{"formula": "trigonal zinc fluoride (ZnF2)", "sg": "P3121", "xc": "r²SCAN0", "calculated smallest direct gap [eV]": 7.353, "expt.": "ZnF2 (P42/mnm): band gap = 7.0 eV"}
{"formula": "orthorhombic Bi2InO6Ti", "sg": "Amm2", "xc": "AM05", "density of states within about 0.2 eV of the Fermi level [states/eV per atom]": 0.329}
{"formula": "MgZnO2", "sg": "C2", "case": "+0.75% uniaxial strain along [010]", "xc": "MACE-MPA-0 (machine-learned potential)", "energy relative to the unstrained cell [meV/atom]": 0.138, "uniaxial stress, positive in tension [GPa]": 0.488}
{"formula": "orthorhombic AlCNa3Se", "sg": "Ima2", "case": "+2% equibiaxial strain in (001)", "xc": "DFT-PBEsol", "volume [Å³/atom]": 20.4}
{"formula": "rhombohedral As2B3InN2", "sg": "R3m", "case": "at 12 GPa", "xc": "DFT-PBEsol", "volume [Å³/atom]": 11.4}
{"formula": "CoVS2Br2", "case": "sheet, +2.25% biaxial strain in its plane", "xc": "DFT (LDA)", "remark": "doubtful", "work function [eV]": 5.24}
{"formula": "t-zirconia", "case": "-2% equibiaxial strain in (110)", "xc": "DFT-PBEsol", "volume [Å³/atom]": 10.7, "expt.": "unstrained ZrO2 (P42/nmc): volume = 11.13 Å³/atom (diffraction)"}
{"formula": "cubic Ba2HfO6Zr", "sg": "Fm-3m", "case": "lattice fixed to that of Ba2ZrTiO6", "xc": "DFT-PBE", "mean distance to the nearest neighbour [Å]": 2.226, "mean distance from the Hf site to its 6 nearest neighbours [Å]": 2.052}
{"formula": "monoclinic MgO6Si2Zn", "sg": "Cm", "xc": "DFT-PBEsol", "shortest distance from Mg to its first shell of neighbours [Å]": 1.978, "longest distance from Mg to its first shell of neighbours [Å]": 2.292}
{"formula": "iron(II) sulfide (FeS)", "case": "2D form, uniaxial strain ε_yy = +1.5%, y in-plane and ⊥ shortest lattice vector", "xc": "SevenNet-l3i5 (machine-learned potential)", "energy relative to the unstrained cell [meV/atom]": 1.594, "uniaxial stress, positive in tension [N/m]": 1.086}
{"formula": "rhombohedral GeSc2Te4", "sg": "R-3m", "xc": "B3LYP", "calculated band gap [eV]": 1.76}
{"formula": "graphite (C)", "sg": "P63/mmc", "case": "-2.4% biaxial strain in the (0001) plane", "xc": "optB88-vdW", "lowest optical phonon at the zone centre (negative if imaginary) [cm⁻¹]": 33.83}
{"formula": "tetragonal K2O6SbTa", "sg": "P4/mmm", "xc": "DFT-PBEsol", "shear modulus (Hill average) [GPa]": 124.1, "Young's modulus (Hill average) [GPa]": 302.8, "Poisson's ratio (Hill average)": 0.220, "longitudinal speed of sound in a polycrystal [km/s]": 7.413, "transverse speed of sound in a polycrystal [km/s]": 4.441}
{"formula": "BeNi", "sg": "Pm-3m", "case": "+1.6% biaxial strain in the (001) plane, other dimensions held", "xc": "LAK", "density of states within about 0.2 eV of the Fermi level [states/eV per atom]": 0.455, "mean Fermi velocity [10⁵ m/s]": 4.450, "energy relative to the unstrained cell [meV/atom]": 5.742, "mean in-plane stress, positive in tension [GPa]": 5.763}
{"formula": "orthorhombic CrVO4", "sg": "Cmcm", "case": "-1.5% uniaxial strain along [001]", "xc": "SCAN", "largest spin moment on one atom [μB]": 2.761, "expt.": "unstrained CrVO4 (Cmcm): ordered moment = 2.1 μB (for Cr, 4.2 K)"}
{"formula": "Cd3MgSn2O8", "sg": "Pm", "case": "-1% biaxial strain in the (100) plane", "xc": "DFT-PBEsol", "mean electron effective mass [m_e]": 0.18}
{"formula": "Ag2NiSn", "sg": "Pm", "xc": "DFT-PBEsol", "formation energy [eV/atom]": 0.01}
{"formula": "MnNiP", "sg": "P-62m", "xc": "DFT-PBE", "density of states within about 0.2 eV of the Fermi level [states/eV per atom]": 0.635, "spin polarisation near the Fermi level [%]": -55.21, "largest spin moment on one atom [μB]": 2.319}
{"formula": "HfWC", "sg": "P3m1", "xc": "PET-OMat-S (machine-learned potential)", "shear modulus (Hill average) [GPa]": 103.2, "Young's modulus (Hill average) [GPa]": 267.5, "elastic constant C11 [GPa]": 396.1, "elastic constant C12 [GPa]": 122.3, "elastic constant C13 [GPa]": 135.6, "elastic constant C33 [GPa]": 393.7}
{"formula": "monoclinic GePt3Si3Zr", "sg": "Pm", "case": "-1% equibiaxial strain in (001)", "xc": "LAK", "density of states within about 0.2 eV of the Fermi level [states/eV per atom]": 0.428}
{"formula": "tetragonal F8LaLiMn2", "sg": "I422", "xc": "DFT-r2SCAN", "largest spin moment on one atom [μB]": 4.640}
{"formula": "monoclinic niobium diarsenide (NbAs2)", "sg": "C2/m", "case": "+4.5% shear deformation between [010] and [100]", "xc": "CHGNet 0.3.0 (machine-learned potential)", "energy relative to the unstrained cell [meV/atom]": 2.741, "shear stress [GPa]": 1.125}
{"formula": "hexagonal Co3Cr3Ir2", "sg": "P-6m2", "case": "biaxially strained by +1.6% in the (0001) plane, cell otherwise fixed", "xc": "DFT (LDA)", "density of states within about 0.2 eV of the Fermi level [states/eV per atom]": 1.072, "energy relative to the unstrained cell [meV/atom]": 13.29, "mean in-plane stress, positive in tension [GPa]": 11.43}
{"formula": "monoclinic CdH2O4Si", "sg": "Pm", "xc": "DFT-PBEsol", "mean electron effective mass [m_e]": 0.33}
{"formula": "Ag5NiSn2", "sg": "Pm", "xc": "SevenNet-0 (machine-learned potential)", "remark": "without LO-TO splitting", "highest zone-center phonon frequency [cm-1]": 153}
{"formula": "monoclinic Hf2O8SiSn", "sg": "Pm", "xc": "DFT-r2SCAN", "volume [Å³/atom]": 11.2}
{"formula": "orthorhombic CuMgO2", "sg": "Ama2", "xc": "MACE-MPA-0 (machine-learned potential)", "lowest optical phonon at the zone centre (negative if imaginary) [cm⁻¹]": 49.76}
{"formula": "CrTaO4", "sg": "Pmn21", "case": "spins ferromagnetic", "xc": "r²SCANh", "largest spin moment on one atom [μB]": 2.364}
{"formula": "orthorhombic AlN5Sc3Y", "sg": "Imm2", "case": "-1.2% equibiaxial strain in (010)", "xc": "MACE-MPA-0 (machine-learned potential)", "energy relative to the unstrained cell [meV/atom]": 4.513, "mean in-plane stress, positive in tension [GPa]": -5.323}
{"formula": "rhombohedral BiNa2O6Sb", "sg": "R3", "case": "+1% equibiaxial strain in (0001)", "xc": "PBE+D3(BJ)", "mean electron effective mass [m_e]": 0.41}
{"formula": "monoclinic Ag5Al3", "sg": "C2", "case": "lattice fixed to that of Mg5Al3", "xc": "DFT (LDA)", "remark": "doubtful", "density of states within about 0.2 eV of the Fermi level [states/eV per atom]": 0.388}
{"formula": "tetragonal AlCaGaSe4", "sg": "I-4", "xc": "DFT-PBEsol", "formation energy [eV/atom]": -1.04}